DFT results

compound	symmetry	method	result	expt.
Ru2PtNi	No. 156	PET-OMat-S (machine-learned potential)	shear modulus (Hill average) 97.42 GPa; Young's modulus (Hill average) 258.6 GPa; elastic constant C11 412.9 GPa; elastic constant C12 178.1 GPa; elastic constant C13 159.7 GPa; elastic constant C33 420.1 GPa	-
V2W2CN3	No. 25	MACE-MPA-0 (machine-learned potential)	shear modulus (Hill average) 160.5 GPa; Young's modulus (Hill average) 425.2 GPa	-
antifluorite magnesium stannide	No. 225	PET-OMAD-S (machine-learned potential)	shear modulus (Hill average) 21.90 GPa; Young's modulus (Hill average) 56.61 GPa; elastic constant C11 69.25 GPa; elastic constant C12 33.57 GPa; elastic constant C44 25.12 GPa; Poisson's ratio (Hill average) 0.292	shear modulus = 34.2 GPa (single crystal, isotropic average of measured single-crystal elastic constants), C11 = 82.4 GPa (300 K), C12 = 20.8 GPa (300 K), C44 = 36.6 GPa
Mn5S4Se	No. 8	MACE-MPA-0 (machine-learned potential)	shear modulus (Hill average) 9.41 GPa; Young's modulus (Hill average) 25.67 GPa; Poisson's ratio (Hill average) 0.364; longitudinal speed of sound in a polycrystal 3.595 km/s; transverse speed of sound in a polycrystal 1.664 km/s; elastic Debye temperature 194.7 K	-
orthorhombic tin selenide	No. 62	DFT-LDA	shear modulus (Hill average) 22.43 GPa; Young's modulus (Hill average) 56.23 GPa; Poisson's ratio (Hill average) 0.253	shear modulus = 9.7 GPa (ultrasonic pulse echo), Young's modulus = 39 GPa (α), Poisson's ratio = 0.37 (ultrasonic pulse echo)
ScIn2YN4	No. 12	MACE-MPA-0 (machine-learned potential)	shear modulus (Hill average) 76.88 GPa; Young's modulus (Hill average) 194.9 GPa; Poisson's ratio (Hill average) 0.268; longitudinal speed of sound in a polycrystal 6.034 km/s; transverse speed of sound in a polycrystal 3.399 km/s; elastic Debye temperature 477.7 K	-
GaIn3Sb4	Amm2	r2SCAN meta-GGA	shear modulus (Hill average) 23.83 GPa; Young's modulus (Hill average) 60.81 GPa; Poisson's ratio (Hill average) 0.276; Vickers hardness (empirical estimate) 3.598 GPa; longitudinal speed of sound in a polycrystal 3.722 km/s; transverse speed of sound in a polycrystal 2.070 km/s	-
Zr3TiN4	No. 221	PET-OMat-S (machine-learned potential)	shear modulus (Hill average) 130.0 GPa; Young's modulus (Hill average) 330.4 GPa; elastic constant C11 484.4 GPa; elastic constant C12 118.0 GPa; elastic constant C44 103.0 GPa; Poisson's ratio (Hill average) 0.271	-